Calculated properties

Calculations on intermetallic MgLaCuZn (No. 216) with DFT-PBEsol yield a volume of 20 Å³/atom.

Calculations on Ag2ZnSiSe3S (No. 31) with DFT-r2SCAN yield a mean electron mass of 0.16 m_e.

Calculations on MnP-type tungsten phosphide (uniaxial strain ∥ [100]: +2%) with DFT-PBEsol yield an electron-phonon coupling constant λ of 0.442 and an electrons' mean free path at 300 K of 4.744 nm. Measurements on unstrained WP (Pnma) find an electron–phonon coupling constant of 0.453 (single crystal, by McMillan's formula, McMillan formula).

Calculations on RbNaMg2As2 (rubidium sodium magnesium arsenide) (No. 99) with SG4 (remark: without LO-TO splitting) yield a top optical phonon of 300 cm-1.